Computed values

When ZrSn2S6 (space group P-31m) (P-31m configuration, 33% heteroatomic pairs) is calculated with PET-OMat-S+D3(BJ) (machine-learned potential), the G_Hill is 24.10 GPa, the polycrystalline Young's modulus (Hill) is 60.45 GPa, the C11 is 129.0 GPa, the C12 is 36.65 GPa, the C13 is 15.62 GPa and the C33 is 40.38 GPa. When TiRu4Al3 (space group P4/mmm) is calculated with PET-OMat-S (machine-learned potential), the G_Hill is 95.61 GPa, the polycrystalline Young's modulus (Hill) is 247.1 GPa, the C11 is 321.3 GPa, the C12 is 140.9 GPa, the C13 is 135.7 GPa and the C33 is 316.0 GPa. We ran MACE-MPA-0 (machine-learned potential) on Au6Sn5 (space group C2/m) and found that its G_Hill is 7.08 GPa, its polycrystalline Young's modulus (Hill) is 20.36 GPa, its ν_VRH is 0.438, its longitudinal wave speed cL in a polycrystal is 2.344 km s⁻¹, its shear sound speed (polycrystalline) is 0.778 km s⁻¹ and its Debye temperature (elastic) is 92.78 K. When Sc4AgZn2In (space group R-3m) is calculated with PET-OMat-S (machine-learned potential), the G_Hill is 31.78 GPa, the polycrystalline Young's modulus (Hill) is 83.11 GPa, the C11 is 131.4 GPa, the C12 is 51.04 GPa, the C13 is 34.81 GPa and the C33 is 143.7 GPa. We ran MACE-MPA-0 (machine-learned potential) on Sc10CoRu (space group P-1) and found that its G_Hill is 27.90 GPa, its polycrystalline Young's modulus (Hill) is 71.92 GPa, its ν_VRH is 0.289, its longitudinal wave speed cL in a polycrystal is 4.944 km s⁻¹, its shear sound speed (polycrystalline) is 2.694 km s⁻¹ and its Debye temperature (elastic) is 319.5 K. We ran SevenNet-l3i5+D3(BJ) (machine-learned potential) on Cu2N2C2SO (space group Pm) (remark: doubtful: it relaxed to a cell whose proportions differ from the given one's by over 8%) and found that its G_Hill is 5.37 GPa, its polycrystalline Young's modulus (Hill) is 14.59 GPa, its ν_VRH is 0.357, its longitudinal wave speed cL in a polycrystal is 2.736 km s⁻¹, its shear sound speed (polycrystalline) is 1.290 km s⁻¹ and its Debye temperature (elastic) is 176.8 K. When AgCu2Al (space group Pm) is calculated with PET-OMAD-S (machine-learned potential), the G_Hill is 31.75 GPa, the polycrystalline Young's modulus (Hill) is 87.81 GPa, the ν_VRH is 0.383, the longitudinal wave speed cL in a polycrystal is 4.574 km s⁻¹, the shear sound speed (polycrystalline) is 1.995 km s⁻¹ and the Debye temperature (elastic) is 280.8 K. When AgIn6Sn (space group P4/mmm) is calculated with PET-MAD-S 1.6 (machine-learned potential) (remark: doubtful: it relaxed to a cell whose proportions differ from the given one's by over 8%), the G_Hill is 4.21 GPa, the polycrystalline Young's modulus (Hill) is 12.27 GPa, the C11 is 61.09 GPa, the C12 is 37.61 GPa, the C13 is 44.67 GPa and the C33 is 48.23 GPa. When Ga3Se3S (space group R-3m) is calculated with SevenNet-0 (machine-learned potential), the G_Hill is 12.91 GPa, the polycrystalline Young's modulus (Hill) is 35.82 GPa, the C11 is 74.28 GPa, the C12 is 41.42 GPa, the C13 is 37.10 GPa and the C33 is 98.41 GPa. We ran MACE-MPA-0 (machine-learned potential) on MnIr3Pd (space group Imm2) (remark: not the ground state) and found that its G_Hill is 123.6 GPa, its polycrystalline Young's modulus (Hill) is 318.9 GPa, its ν_VRH is 0.290, its longitudinal wave speed cL in a polycrystal is 4.931 km s⁻¹, its shear sound speed (polycrystalline) is 2.679 km s⁻¹ and its Debye temperature (elastic) is 367.2 K. When Sr3Mg2Ag2Bi4 (space group P-3m1) is calculated with DFT-PBEsol, the G_Hill is 23.64 GPa, the polycrystalline Young's modulus (Hill) is 59.13 GPa, the C11 is 84.88 GPa, the C12 is 36.61 GPa, the C13 is 20.18 GPa and the C33 is 50.57 GPa. We ran PET-OMAD-S (machine-learned potential) on Ag4SO5 (space group I4/m) and found that its G_Hill is 48.10 GPa, its polycrystalline Young's modulus (Hill) is 128.2 GPa, its C11 is 190.0 GPa, its C12 is 70.81 GPa, its C13 is 111.1 GPa and its C33 is 189.8 GPa. When cubic barium zirconate is calculated with PBEsol+U, the G_Hill is 98.03 GPa, the polycrystalline Young's modulus (Hill) is 245.0 GPa, the C11 is 323.9 GPa, the C12 is 82.65 GPa and the C44 is 85.32 GPa. Measurements on it find a shear modulus of 97.2 GPa (polycrystal, 96% dense, 298 K) and a Young's modulus of 240.5 GPa (polycrystal, 96% dense, 298 K). When Ni2GeS4 (space group Fd-3m) is calculated with DFT-r2SCAN (remark: doubtful), the G_Hill is 17.68 GPa, the polycrystalline Young's modulus (Hill) is 50.01 GPa and the ν_VRH is 0.414. When Al3VC2P2 (space group P-3m1) is calculated with PET-MAD-S 1.6 (machine-learned potential), the G_Hill is 68.59 GPa, the polycrystalline Young's modulus (Hill) is 180.8 GPa, the C11 is 289.0 GPa, the C12 is 100.4 GPa, the C13 is 89.82 GPa and the C33 is 353.4 GPa. When Rb2CdTiO4 (space group I-4) is calculated with DFT-r2SCAN, the G_Hill is 14.69 GPa, the polycrystalline Young's modulus (Hill) is 39.96 GPa, the C11 is 102.8 GPa, the C12 is 32.08 GPa and the C13 is 43.21 GPa.